In the lab, ZnS (P63mc) at ambient pressure shows a volume of 19.81 Å³/atom (diffraction).
Q: What does Stillinger-Weber (force field) give for wurtzite ZnS in P6<sub>3</sub>mc, no. 186 (16 GPa)?
A: The cell volume per atom is 18 Å³ per atom.

As measured, SnAu (P63/mmc) has a volume of 22.35 Å³/atom (diffraction).
Task: estimate the PET-OMat-S (machine-learned potential) result for δ-SnAu.
Answer: cell volume per atom 24 Å³ per atom

Q: What does GGA-PBE give for the gallium aluminum nitride GaAl<sub>3</sub>N<sub>4</sub> in P3m1, no. 156?
A: The cell volume per atom is 11 Å³ per atom.

Task: estimate the GGA-PBE result for half-Heusler NiTiGe in F-43m, no. 216.
Answer: cell volume per atom 15 Å³ per atom